Computed values

CdHg5Te6 (C2), +3% biaxial strain in the (001) plane | DFT (PBE) | lattice parameter along the a axis: 22.66 Å | unit-cell edge length b: 4.979 Å | c lattice constant: 7.851 Å | calculated density: 7.396 g/cm³ | mean nearest-neighbour distance: 2.744 Å | smallest first-neighbour distance of cadmium: 2.841 Å
rhombohedral Ga<sub>2</sub>TeSe (R3m), -2% biaxial strain in the (0001) plane | DFT-LDA | atomic volume: 25.5 Å³ per atom
hexagonal Li<sub>8</sub>SiO<sub>6</sub> (P6<sub>3</sub>cm), +4.5% shear strain between [11-20] and [1-100] | PBE+D3(BJ) | calculated band gap: 4.61 eV
L10 PtZn, -0.5% biaxial strain in the (001) plane | SevenNet-l3i5 (machine-learned potential) | atomic volume: 14.6 Å³ per atom [observed: unstrained PtZn (P4/mmm): volume 14.40 Å³/atom (diffraction)]